Computed values

* RuIr, (0001) film, about 9 Å thick ({0001} on the underlying hexagonal axes): LDA calculated band gap Eg 0.00 eV
* brookite TiO2 in Pbca: HSE06 calculated band gap Eg 3.81 eV [expt.: band gap 3.0 eV (brookite)]
* WSSe in P-3m1, No. 164: HSE06@PBE calculated band gap Eg 1.17 eV [expt.: WSSe (P3m1): optical gap 1.9 eV (film, 1 layer, 0 K, photoluminescence)]
* TiVMo2O8 in P-1, No. 2: BLYP calculated band gap Eg 0.00 eV